Simulation summary

PtPdSi2 (Pmn2_1); PET-OMat-S (machine-learned potential); lowest ω_opt(Γ) (< 0 if imaginary): 45.40 cm-1
TiSn2S3Se3 (P3m1); DFT-LDA (remark: doubtful: it includes the strain energy of another functional's geometry); formation enthalpy: -0.67 eV per atom
MgSiO3 (C2/m); DFT-LDA; lowest ω_opt(Γ) (< 0 if imaginary): 155.9 cm-1; direction-averaged optical dielectric constant: 2.963; directionally averaged long-wavelength refractive index: 1.722; vs experimental value: MgSiO3 (Pbca): electronic permittivity 2.76 (along a, 60 K, polarised infrared reflectance); MgSiO3 (clinoenstatite): refractive index 1.66 (at 589 nm, single value)
AgAlSe2 (Pm); r2SCAN meta-GGA (remark: doubtful: the average over energy may be far from the value at the Fermi level itself, and can even change the other way); DOS within ~0.4 eV of E_F: 0.381 states/eV per atom
BaSrPb2O6 (P4/mmm); MACE-MPA-0 (machine-learned potential); modulus of rigidity (Hill average): 52.44 GPa; isotropic Young's modulus in the Voigt–Reuss–Hill (VRH) scheme: 135.0 GPa; elastic tensor component C11: 206.6 GPa; elastic tensor component C12: 55.86 GPa; elastic tensor component C13: 54.32 GPa; elastic tensor component C33: 209.2 GPa
SnGe2N4 (Imma); DFT (PBE); calculated lowest direct bandgap: 0.476 eV
HgZn3Te4 (P3m1); DFT (PBE); formation enthalpy: -0.30 eV per atom
pyrochlore Lu2Zr2O7 (Fd-3m); DFT (PBEsol); ν_H: 0.277; polycrystalline longitudinal sound velocity: 6.281 km/s; polycrystalline shear wave velocity: 3.489 km/s; θ_D from elastic constants: 499.7 K
Ru2Ni (Fm-3m); DFT (PBEsol); volume: 14.1 Å3/atom
Nb2Co3Ag (R-3m); DFT (PBE); formation enthalpy: 0.17 eV per atom
ZrNbN2 (P-3m1); LAK (remark: doubtful: it includes the strain energy of another functional's geometry); relative energy E_rel (reference: P3m1 ordering): 12.67 meV per atom
BeZn3S4 (P3m1), -1% equibiaxial strain in (11-20); DFT (PBEsol); volume: 17.8 Å3/atom
YCu (Pm-3m); DFT (PBE); volume: 21.0 Å3/atom
MoWN2 (P-6m2), +2% equibiaxial strain in (0001); DFT (PBE); calculated energy gap: 0.00 eV
ferroelectric LiTaO3; DFT-LDA; calculated energy gap: 3.69 eV; vs experimental value: band gap 4.7 eV
Cr4C3N (Pm-3m); SevenNet-0 (machine-learned potential) (remark: not the ground state); volume: 8.6 Å3/atom